Simulation summary

Formula, Symmetry, Functional, Volume [Å³ per atom], measured
C12H14AgN3O3S, Pc, r2SCAN+rVV10, 9.4, -
TlCr2OsO8, Cmmm, r2SCAN+U, 11.1, -
KRuIrO6, P312, r2SCAN meta-GGA, 15.2, -
Sc6Ru5In, Immm, r2SCAN meta-GGA, 17.1, -
YTe, P63/mmc, r2SCAN+rVV10, 29.3, YTe (Fm-3m): volume = 28.57 Å³/atom (diffraction)
Zr2N2Se, P-3m1, r2SCAN meta-GGA, 15.3, -
Ti6PdGe2, P-62m, r2SCAN meta-GGA, 16.4, -
MnCoRuSn, F-43m, r2SCAN meta-GGA, 14.5, -
ordered Hf0.5Ti0.5S2, C2/m, r2SCAN+rVV10, 20.9, -
Cs4PmAc3S8, R-3m, r2SCAN+rVV10, 33.6, -
BaRh5P3, Cmcm, r2SCAN meta-GGA, 16.4, -
Li2MgIn, Fm-3m, r2SCAN meta-GGA, 18.6, -
CaTiGe3, P63/mmc, r2SCAN meta-GGA, 20.0, -
Cs3KAu4, Pmmm, r2SCAN meta-GGA, 37.0, -
CoP3O9, P-1, r2SCAN+U, 12.1, -
LaYGe3, Cmcm, r2SCAN meta-GGA, 23.6, -
Mn2P3, C2/m, r2SCAN meta-GGA, 13.6, -
Sc3Rh2IrSn3, P-62m, r2SCAN meta-GGA, 18.9, -
Zr4AsP2, Cmcm, r2SCAN meta-GGA, 19.8, -
MgRh2Pt8, C2/m, r2SCAN meta-GGA, 15.0, -
Na3MnPu2S6, C2/m, r2SCAN meta-GGA, 22.2, -
VMnFeCo, F-43m, r2SCAN meta-GGA, 12.3, -
BaMgTl, P4/nmm, r2SCAN meta-GGA, 34.2, -
SrAg2HfF8, Pmmm, r2SCAN meta-GGA, 14.5, -
C18H10CrN2O6, P-1, r2SCAN+rVV10, 10.9, -
Ti2ZnIn, P4/mmm, r2SCAN meta-GGA, 17.4, -
Co6Al19, C2/m, r2SCAN meta-GGA, 14.2, -
KLaP2S6, P21/c, r2SCAN meta-GGA, 24.8, "volume = 24.10 Å³/atom (169 K, diffraction)"
FePt2, C2/m, r2SCAN meta-GGA, 14.6, -
NaClO4·H2O, C2/c, r2SCAN meta-GGA, 12.1, volume = 12.36 Å³/atom (diffraction)
Rb3Rh2H9, P63/mmc, r2SCAN meta-GGA, 16.3, -
RbNa5Be8O11, P-1, r2SCAN meta-GGA, 10.7, volume = 10.89 Å³/atom (diffraction)